DFT results

trigonal Ga3PAs2 in P3m1 (-2% [1-100] uniaxial strain) was studied in GFN1-xTB (tight binding), where its volume equals 23 Å³/atom.
Within rev-vdW-DF2, HfNCl in R-3m (+2.4% biaxial strain in the (0001) plane) is found to have a volume of 17 Å³/atom.
orthorhombic LuGaSn in Imma (under 3 GPa pressure) was studied in MACE-MPA-0 (machine-learned potential), where its volume equals 22 Å³/atom.
Within PBE+U, monoclinic V4Sn2O9F2 in C2/m is found to have a volume of 13 Å³/atom.
Within PBE+D3(BJ), tetragonal SiO2 (silicon dioxide) in I4_1/amd (under 8 GPa pressure) is found to have a volume of 8 Å³/atom. Experimentally, SiO2 (P3121) at ambient pressure has a volume of 12.58 Å³/atom (diffraction).
tetragonal ordered Mg0.5Cd0.5Te in I-42d was studied in PET-OMat-S (machine-learned potential), where its volume equals 35 Å³/atom.
Within GGA-PBEsol, monoclinic Mg2CdZn3O6 in Cm is found to have a volume of 12 Å³/atom.
tetragonal V2Se5 in I4/mmm (under 2 GPa pressure) was studied in revPBE, where its volume equals 34 Å³/atom.
Within EAM (force field), monoclinic CoAl7 in P2/m ((001) in-plane biaxial strain of +3%) is found to have a volume of 16 Å³/atom.
Within GGA-PBEsol, MAX-phase Ti2CGe is found to have a volume of 13 Å³/atom.
Within MACE-MPA-0 (machine-learned potential), rhombohedral NaCrSe2 in R-3m ((0001) in-plane biaxial strain of +1%) is found to have a volume of 22 Å³/atom. Experimentally, unstrained NaCrSe2 (R-3m) has a volume of 20.50 Å³/atom (300 K, diffraction).
Within GGA-PBEsol, rhombohedral La2PbSnO6 in R-3 is found to have a volume of 16 Å³/atom.